DFT-r2SCAN predicts that HfTi<sub>2</sub>C<sub>2</sub>Bi<sub>2</sub> in #166 has a bulk modulus of 61 GPa.
DFT-r2SCAN predicts that SrIrO3 in P6322 (remark: the magnetic order is undecided) has a largest atomic moment of 0.27 μB, a magnetisation of 0.00 T, a size of the spin polarisation at Fermi level of 0.00 % and a lead of parallel spins over the best other order of -2 meV per magnetic atom.
r2SCAN+U+rVV10 gives PbFe7(SO4)8(OH)7·H2O in P1 a volume of 10.6 Å³/atom.
DFT-r2SCAN gives KBa<sub>7</sub>Bi<sub>3</sub>Se<sub>3</sub> in #146 a shear modulus of 14 GPa and a Young's modulus of 37 GPa.
DFT-r2SCAN gives a H interstitial (H<sub>i</sub>) in CaY<sub>4</sub>Bi<sub>4</sub>Te in #139 (remark: in a cell of 20 atoms) a binding energy of one added H atom of -0.91 eV and a volume that one added H atom takes up of 2.5 Å³.
DFT-r2SCAN gives Y2Zn in Pnma an energy of formation of -0.27 eV/atom.
RPBE predicts that TiRh<sub>2</sub>Ga<sub>2</sub>(0001) surface in #164 has an adsorption energy of CO by RPBE of -1.13 eV.
DFT-r2SCAN gives Sc<sub>3</sub>Hf<sub>2</sub>N in #166 a density of 7.19 g/cm³, an energy above competing phases of 23 meV/atom, a cohesive energy of 5.65 eV/atom and a states at Fermi level of 0.47 per eV per atom.
DFT-HSE06 gives MgGeV2O8 in P1 an energy of formation of -2.31 eV/atom.
DFT-HSE06 gives Cs<sub>6</sub>SbTe<sub>5</sub>O<sub>11</sub>F<sub>7</sub> in #2 a computed band gap of 5.00 eV.
Experiment gives CaTe (Fm-3m) a bulk modulus of 42 GPa (powder). r2SCAN+rVV10 predicts that CaTe in #194 has a bulk modulus of 42 GPa.
r2SCAN+rVV10 predicts that Hg<sub>3</sub>TeSe<sub>2</sub> in #9 has an energy of formation of -0.20 eV/atom.
an estimate of Ce³⁺'s light (PBEsol ΔSCF and a learned potential's force constants, scaled to measurement) gives Li<sub>2</sub>Ba<sub>2</sub>Mg<sub>2</sub>Al<sub>2</sub>GeSiN<sub>8</sub> in #1 an estimated energy of Ce³⁺'s 5d-4f emission of 2.17 eV.
DD-r2SCANH with spin-orbit coupling gives InGeSiAs in I212121 an excess of the least direct gap over the band gap by DD-r2SCANH of 0.00 eV.
r2SCAN+U predicts that YFe<sub>2</sub>O<sub>5</sub> in #36 has an energy of formation of -2.17 eV/atom.
DFT-r2SCAN gives ScNi<sub>4</sub>As<sub>2</sub> in #166 a computed band gap of 0.00 eV.
HSE06+D3 gives Cu<sub>3</sub>BSe<sub>3</sub> in #62 a net moment of 0.00 μB/atom.
DFT-r2SCAN gives Mg3V2O8 in Cmce a shear modulus of 71 GPa and a Young's modulus of 177 GPa.
r2SCAN+D4 predicts that Hg2OCl2 in P21/c has a net moment of 0.00 μB/atom.
DFT-r2SCAN predicts that a neutral Co-site vacancy (V<sub>Co</sub>) in Y<sub>2</sub>CoOs<sub>3</sub>Si<sub>4</sub> in #134 has a change of the net moment by a vacancy of 0.00 μB.
r2SCAN+U gives MgMnSiO4 in Pnma a density of 3.68 g/cm³ and an energy above competing phases of -5 meV/atom.
r2SCAN+rVV10 gives PtSbSe<sub>2</sub>S<sub>2</sub> in #156 a density of 6.63 g/cm³, a cohesive energy of 3.69 eV/atom and a states at Fermi level of 0.38 per eV per atom.
DFT-r2SCAN gives Fe<sub>2</sub>Pd<sub>7</sub> in #69 a volume of 14.5 Å³/atom.
DFT-HSE06 gives B<sub>9</sub>C<sub>2</sub>N<sub>9</sub> in #187 a computed least direct gap of 0.11 eV.
DFT-r2SCAN gives RbK2In3O6 in #164 a shear modulus of 53 GPa and a Young's modulus of 136 GPa.
r2SCAN+rVV10, against HSE06's band edges gives a K substitutional on Ba (K<sub>Ba</sub>) in Ba<sub>2</sub>PtHfO<sub>6</sub> in #225 a dopant acceptor level above the valence-band top of 0.44 eV and a defect's deepest level, from the nearer band edge of 0.44 eV.
rev-vdW-DF2 predicts that PtRhSe2ICl in P-1 has an exfoliation energy of 14.5 meV/Å².
r2SCAN+U gives AlTi<sub>15</sub>O<sub>32</sub> in #65 a shear modulus of 124 GPa and a Young's modulus of 316 GPa.
r2SCAN+D4 predicts that Au<sub>2</sub>Hg in #63 has an energy of formation of 0.03 eV/atom.
DFT-r2SCAN gives BaHfAs2 in R-3m a net moment of 0.00 μB/atom.
r2SCAN+U predicts that Ca<sub>7</sub>ZnMn<sub>8</sub>Te<sub>8</sub>O<sub>48</sub> in #149 has a shear modulus of 60 GPa and a Young's modulus of 153 GPa.
DFT-r2SCAN predicts that Pd<sub>2</sub>PtB(100) surface in #20 has an adsorption energy of H by r2SCAN of -0.50 eV, an adsorption energy of S by r2SCAN of -1.38 eV and an adsorption energy of H less that of S by r2SCAN of 0.88 eV.